## BaHgSe2 (Pmc21)
r2SCAN+rVV10 results
calculated minimum direct band gap: 1.20 eV
expt.: band gap 1.56 eV (optical diffuse reflectance spectroscopy)

## γ-Si3N4 (Fd-3m)
revTPSS results
unit-cell parameter a: 7.754 Å
expt.: a = 7.8 Å (γ, powder, X-ray diffraction)

## rock salt potassium fluoride, on the r2SCAN structure
r2SCAN with independent particles and HSE06's gap results
electronic dielectric constant: 1.94
expt.: electronic permittivity 1.85

## Nb3Au (Pm-3n)
DFT-PBE results
local spin moment on Nb: 0.00 μ_B

## lacunar spinel GaV4Se8 (#216)
revPBE results
enthalpy of formation: -0.69 eV per atom

## ScPd (#221)
MACE-MPA-0 (a learned potential that was trained on PBE), at its own relaxed structure and not DFT's results
enthalpy of formation: -0.90 eV per atom
expt.: formation enthalpy -178.6 kJ/mol (powder, direct synthesis calorimetry)

## sulvanite Cu3VS4
vdW-DF-cx results
remark: without LO-TO splitting
ω_max(Γ): 441 cm⁻¹

## manganese tetraboride (MnB4) (#14)
r2SCAN+rVV10 results
local spin moment on Mn: 0.73 μ_B

## BaLa2In2Se7 (#55)
optB86b-vdW results
atomic volume: 27.4 A^3/atom

## wurtzite copper hydride
r2SCANh results
calculated minimum direct band gap: 2.31 eV

## RuGa2 (Fddd)
MS2 results
calculated minimum direct band gap: 1.11 eV

## rubidium-intercalated graphite (RbC8)
RPBE results
unit-cell parameter a: 4.995 Å
b: 8.656 Å
unit-cell parameter c: 23.788 Å
expt.: a = 4.95, c = 22.78 Å (on the paper's own axes)